Calculated properties

B3LYP predicts that GaScBN3 (space group P3m1) has a calculated energy gap of 3.9 eV.

MACE-MPA-0 (machine-learned potential) predicts that a two-dimensional structure of niobium titanium sulfide (NbTiS₄) (same cell size and shape as NbWS₄) has a lowest optical phonon frequency at Γ (imaginary shown as negative) of 114.2 cm⁻¹.

vdW-DF-cx gives Co5Pd3 (space group C2/m) (-4.5% uniaxial strain along [010], other dimensions held) a magnetic moment of 1.2 μB/atom.

MACE-MPA-0 (machine-learned potential) predicts that VF2 (space group P42/mnm) (-0.5% biaxial strain in the (001) plane) has a mean atomic volume of 13 Å³ per atom. In the lab, unstrained VF2 (P42/mnm) shows a volume of 12.44 Å³/atom (diffraction).

HSE06@PBE gives a two-dimensional structure of Ga₄In₂Se₃S₃ (uniaxial strain of +6% parallel to the shortest primitive vector) (remark: doubtful) an ionization potential of 6.4 eV.

PBEsol predicts that the Ta-Mo-Co compound TaMoCo₂ (space group Cmmm) (+1.2% [001]/[100] shear strain) (remark: without LO-TO splitting) has an ω_max(Γ) of 265 cm⁻¹.

PBE+U predicts that Cr3ZnFe8O16 (space group P-4m2) has an E_f of -1.7 eV per atom.

PBE0 predicts that ordered Sn₀.₂₅Si₀.₇₅ (space group P4̄m2) (biaxial ε∥ = +1.5%, (001) plane) has a calculated energy gap of 1.7 eV.

PBEsol predicts that niobium titanium oxide (NbTiO₄) (space group P4/mmm) has a lattice parameter along the a axis of 3.445 Å, a c-axis lattice parameter of 4.869 Å, a mass density of 5.883 g/cm³, an average nearest-neighbor distance of 2.108 Å and a minimum distance from Nb to any other atom of 2.112 Å.

PBEsol predicts that lithium strontium aluminum fluoride (LiSrAlF₆) (space group P312) (remark: without LO-TO splitting) has an ω_max(Γ) of 582 cm⁻¹.

PBE gives calcium manganese oxide (CaMnO₃) (space group Pnma) (ferromagnetically ordered) a mean atomic volume of 11 Å³ per atom.

PBEsol predicts that NbTaY₃La₃O₁₄ (space group P1) (biaxial ε∥ = +0.8%, (001) plane) (remark: doubtful) has an effective mass of electrons of 1.58 mₑ.